DFT results

compound & space group & case & theory & remark & result & expt. \\
\hline
CoZnOSe & P3m1 & - & CHGNet 0.3.0 (machine-learned potential) & - & C44 17.85 GPa; Poisson's ratio (Voigt–Reuss–Hill average) 0.383; longitudinal sound speed in the polycrystalline material 4.030 km s⁻¹; transverse elastic wave velocity in the polycrystal 1.754 km s⁻¹; Θ_D (elastic) 229.4 K & - \\
YSc2GaN4 & R-3m & on the lattice of YSc2InN4 & MACE-MPA-0 (machine-learned potential) & - & C44 53.56 GPa; Poisson's ratio (Voigt–Reuss–Hill average) 0.314; longitudinal sound speed in the polycrystalline material 6.469 km s⁻¹; transverse elastic wave velocity in the polycrystal 3.372 km s⁻¹; Θ_D (elastic) 480.9 K & - \\
palladium & - & - & DFT (PBEsol) & - & C44 77.80 GPa; transverse elastic wave velocity in the polycrystal 2.109 km s⁻¹; Θ_D (elastic) 290.1 K & C44 = 71.7 GPa (fcc, 298 K), transverse speed of sound = 1.9 km/s (fcc), Debye temperature = 275 K (fcc, 298 K, calorimetric) \\
Mn2OTe & P3m1 & - & MACE-MPA-0 (machine-learned potential) & doubtful: it relaxed to a cell whose proportions differ from the given one's by over 8% & C44 6.30 GPa; Poisson's ratio (Voigt–Reuss–Hill average) 0.392; longitudinal sound speed in the polycrystalline material 3.644 km s⁻¹; transverse elastic wave velocity in the polycrystal 1.536 km s⁻¹; Θ_D (elastic) 185.9 K & - \\
Pb3Ge2Sn & P3m1 & - & PET-MAD-S 1.6 (machine-learned potential) & - & C44 16.39 GPa & - \\
Zn3Se2Te & P3m1 & - & PET-MAD-S 1.6 (machine-learned potential) & - & C44 23.33 GPa & - \\
titanium nitride & - & - & r2SCAN meta-GGA & - & C44 179.6 GPa; Poisson's ratio (Voigt–Reuss–Hill average) 0.222; longitudinal sound speed in the polycrystalline material 10.23 km s⁻¹; transverse elastic wave velocity in the polycrystal 6.116 km s⁻¹; Θ_D (elastic) 952.2 K & C44 = 163 GPa (cubic), Poisson's ratio = 0.25, longitudinal speed of sound = 9.4 km/s (Brillouin scattering), transverse speed of sound = 5.72 km/s (Brillouin scattering), Debye temperature = 636 K (B1, calorimetric, computed per mole of metal atoms, not per mole of all atoms, low-temperature specific heat) \\
Cd2HgTe3 & I-4m2 & - & DFT (PBEsol) & - & C44 19.75 GPa; Poisson's ratio (Voigt–Reuss–Hill average) 0.348; longitudinal sound speed in the polycrystalline material 3.044 km s⁻¹; transverse elastic wave velocity in the polycrystal 1.468 km s⁻¹; Θ_D (elastic) 151.1 K & - \\
ordered NiGe0.25Si0.75 & R3 & - & SevenNet-0 (machine-learned potential) & - & C44 18.50 GPa & - \\
In2GaP3 & P3m1 & - & GFN1-xTB (tight binding) & - & C44 26.09 GPa; Poisson's ratio (Voigt–Reuss–Hill average) 0.317; Vickers hardness (empirical model) 4.396 GPa; longitudinal sound speed in the polycrystalline material 4.992 km s⁻¹; transverse elastic wave velocity in the polycrystal 2.586 km s⁻¹; Θ_D (elastic) 295.0 K & - \\
Cd4Zn2SeS5 & P3m1 & - & Stillinger-Weber (force field) & - & C44 32.74 GPa; Poisson's ratio (Voigt–Reuss–Hill average) 0.278; longitudinal sound speed in the polycrystalline material 5.015 km s⁻¹; transverse elastic wave velocity in the polycrystal 2.782 km s⁻¹; Θ_D (elastic) 322.6 K & - \\
cadmium oxide & P42/mnm & - & PET-MAD-S 1.6 (machine-learned potential) & - & C44 12.40 GPa; Poisson's ratio (Voigt–Reuss–Hill average) 0.441 & - \\
Ni & Fm-3m & - & DFT (PBEsol) & - & C44 152.0 GPa; maximum spin magnetic moment on a single atom 0.709 μ_B & C44 = 118 GPa (fcc, single crystal, 298 K), ordered moment = 0.6 μB (for Ni, reduced to saturation at 0 K) \\
CsSnI2Br perovskite & P4/mmm & - & PET-MAD-S 1.6 (machine-learned potential) & - & C44 5.67 GPa; Poisson's ratio (Voigt–Reuss–Hill average) 0.288; longitudinal sound speed in the polycrystalline material 2.579 km s⁻¹; transverse elastic wave velocity in the polycrystal 1.408 km s⁻¹; Θ_D (elastic) 131.4 K & - \\
Zn3STe2 & P3m1 & - & Stillinger-Weber (force field) & - & C44 25.57 GPa; Poisson's ratio (Voigt–Reuss–Hill average) 0.329; longitudinal sound speed in the polycrystalline material 4.889 km s⁻¹; transverse elastic wave velocity in the polycrystal 2.467 km s⁻¹; Θ_D (elastic) 279.8 K & - \\
ZrSSe & P3m1 & - & SevenNet-0+D3(BJ) (machine-learned potential) & - & C44 12.44 GPa & - \\
RbCdSb & P4/nmm & - & PET-OMAD-S (machine-learned potential) & - & C44 9.07 GPa; Poisson's ratio (Voigt–Reuss–Hill average) 0.264; longitudinal sound speed in the polycrystalline material 2.579 km s⁻¹; transverse elastic wave velocity in the polycrystal 1.460 km s⁻¹; Θ_D (elastic) 150.7 K & - \\
TaTiN2 & P-6m2 & - & PET-OMAD-S (machine-learned potential) & - & C44 140.6 GPa; Poisson's ratio (Voigt–Reuss–Hill average) 0.238; longitudinal sound speed in the polycrystalline material 6.964 km s⁻¹; transverse elastic wave velocity in the polycrystal 4.084 km s⁻¹; Θ_D (elastic) 624.0 K & - \\
Sr4HgCdGe2 & R-3m & - & PET-MAD-S 1.6 (machine-learned potential) & - & C44 24.19 GPa & - \\
rutile titanium dioxide & - & - & PET-MAD-S 1.6 (machine-learned potential) & - & C44 122.2 GPa; Poisson's ratio (Voigt–Reuss–Hill average) 0.269 & C44 = 125 GPa (rutile, single crystal, 293 K), Poisson's ratio = 0.276 (Hill average of measured elastic constants) \\
CsCl-type LaAg & Pm-3m & - & DFT (PBE) & - & C44 22.28 GPa; Poisson's ratio (Voigt–Reuss–Hill average) 0.385; longitudinal sound speed in the polycrystalline material 3.040 km s⁻¹; transverse elastic wave velocity in the polycrystal 1.315 km s⁻¹; Θ_D (elastic) 145.5 K & C44 = 20.9 GPa (270 K, elastic constant measurement), Debye temperature = 125 K (cubic, calorimetric) \\
Mg6Zn2PN & P4/mmm & - & PET-OMat-S (machine-learned potential) & - & C44 16.61 GPa & - \\
silver & - & - & DFT-LDA & - & C44 58.25 GPa; Poisson's ratio (Voigt–Reuss–Hill average) 0.374; longitudinal sound speed in the polycrystalline material 4.122 km s⁻¹; transverse elastic wave velocity in the polycrystal 1.847 km s⁻¹; Θ_D (elastic) 246.0 K & C44 = 45.4 GPa (fcc, single crystal, 298 K, adiabatic), Poisson's ratio = 0.37 (polycrystal, 295 K), longitudinal speed of sound = 3.65 km/s (polycrystal, 295 K), transverse speed of sound = 1590 m/s, or 1.59 km/s (from measured elastic properties), Debye temperature = 215 K (fcc) \\
bismuth nickelate & R3c & - & SevenNet-l3i5 (machine-learned potential) & doubtful: it relaxed to a cell whose proportions differ from the given one's by over 8% & C44 57.10 GPa; Poisson's ratio (Voigt–Reuss–Hill average) 0.308; longitudinal sound speed in the polycrystalline material 4.613 km s⁻¹; transverse elastic wave velocity in the polycrystal 2.430 km s⁻¹; Θ_D (elastic) 345.9 K & - \\